First-principles data

We ran hybrid DFT (HSE06) on TaPt6Sn in P4/mmm (-4.5% biaxial strain in the (001) plane) and found that its calculated band gap is 0.00 eV.
When Rh10TiGe5 in Pm, monoclinic is calculated with DFT (PBEsol), the calculated band gap is 0.00 eV.
When PdNi4 in C2/m is calculated with DFT (r2SCAN), the calculated band gap is 0.00 eV.
We ran r2SCAN+D3(BJ) on CS2 (carbon disulfide) in P4_2/mnm, tetragonal and found that its calculated band gap is 3.16 eV.
We ran HSEsol on SrCo4P3 in P4/mmm, tetragonal and found that its calculated band gap is 0.00 eV.
We ran hybrid DFT (HSE06) on CrAsSe in Pca21 (spins 90° spiral) and found that its calculated band gap is 1.74 eV.
When RuAgF6 in R-3, rhombohedral (-1.2% axial strain in the [0001] direction) is calculated with DFT (r2SCAN), the calculated band gap is 0.80 eV.
When ScCr2Ge2 in I4/mmm, tetragonal ((001)-plane biaxial strain: -1%) is calculated with HSEsol, the calculated band gap is 0.00 eV.
Experimentally, GeO2 (rutile, P42/mnm) has a band gap of 4.68 eV (10 K, optical absorption). When GeO2 (germania) in P6_322, hexagonal is calculated with hybrid DFT (HSE06), the calculated band gap is 5.26 eV.
When Bi2GaSbTe6 in Pm, monoclinic (Pm-ordered, unlike-pair fraction 50%) is calculated with r2SCAN+rVV10 (remark: doubtful: the cells may differ in a second way, such as a distortion that only some of them made, so their differences needn't come from the stated change), the calculated band gap is 0.00 eV.
We ran DFT (PBEsol) on Ru2NiAl2 in I4mm, tetragonal and found that its calculated band gap is 0.00 eV.
When TiRuPtAl in I-4m2, tetragonal is calculated with DFT-LDA, the calculated band gap is 0.00 eV.
We ran DFT (r2SCAN) on Ba4Mg3Zn in P4/mmm (+2.4% biaxial strain in the (001) plane, other dimensions held) and found that its calculated band gap is 0.00 eV.
Measurements on unstrained Bi2S3 (orthorhombic, Pnma) find a band gap of 1.3 eV. We ran CAM-B3LYP on bismuthinite (bismuth(III) sulfide) in Pnma, orthorhombic ((100)-plane biaxial strain: -1.5%) and found that its calculated band gap is 4.51 eV.
We ran PBEsol+DMFT on NbAu4 in R-3m and found that its calculated band gap is 0.00 eV.
We ran hybrid DFT (HSE06) on La2Zr2O7 (lanthanum zirconate) in Fd-3m, cubic and found that its calculated band gap is 5.66 eV.
When Y5ScFe2O2 in Amm2, orthorhombic is calculated with HISS, the calculated band gap is 0.00 eV.
We ran r2SCAN+SOC on NbW7 in P4/mmm (at 16 GPa) and found that its calculated band gap is 0.00 eV.
When Fe3B (triiron boride) in Pnma, orthorhombic ((010)-plane biaxial strain: -1%) is calculated with hybrid DFT (HSE06), the calculated band gap is 0.00 eV.
In the lab, unstrained InGaO3 (β-Ga2O3 type, C2/m) shows a band gap of 3.3 eV (approximate). When InGaO3 in Cmc2_1, orthorhombic (under biaxial strain of +2% in the (010) plane, other dimensions fixed) is calculated with HSE06+D3, the calculated band gap is 3.24 eV.
We ran GW (G0W0 from PBE) on AsCl3 (arsenic(III) chloride) in R-3, rhombohedral and found that its calculated band gap is 6.53 eV.
We ran hybrid DFT (HSE06) on YRu3AlSn in P-6m2, hexagonal and found that its calculated band gap is 0.00 eV.
We ran r2SCAN+D3(BJ) on C12H12Br2Cl2CuN2 in P-1 and found that its calculated band gap is 1.29 eV.
When BaCdAsF in P4/nmm, tetragonal (+1.5% axial strain in the [001] direction) is calculated with PBEsol+D3(BJ), the calculated band gap is 0.93 eV.
We ran HSE03 on Ti2TaC in P63/mmc (at 5 GPa) and found that its calculated band gap is 0.00 eV.
We ran N12 on MgCuInTe3 in Cm, monoclinic and found that its calculated band gap is 0.54 eV.
In experiments on MoSe2 (P-6m2), the optical gap is 1.54 eV (film, 1 layer, room-temperature photoluminescence). We ran revTPSS on MoSe2 (molybdenum diselenide) in P-6m2, hexagonal (pressure: 1.5 GPa) and found that its calculated band gap is 1.20 eV.
We ran hybrid DFT (HSE06) on BaSrGeAs2 in P2_1, monoclinic ((001)-plane biaxial strain: +1.5%) and found that its calculated band gap is 1.01 eV.
When C4F6 in R-3m, rhombohedral (pressure: 6 GPa) is calculated with DFT-LDA, the calculated band gap is 5.67 eV.
We ran hybrid DFT (HSE06) on K2NaUCl6 in Fm-3m, cubic and found that its calculated band gap is 2.20 eV.
We ran hybrid DFT (HSE06) on ordered In0.625Ga0.25Al0.125N in P3m1, trigonal (sheared by +1.12% between the [1-100] and [11-20] axes) and found that its calculated band gap is 1.25 eV.
When C6H4N2O in P21/c (at 2 GPa) is calculated with B1WC, the calculated band gap is 3.48 eV.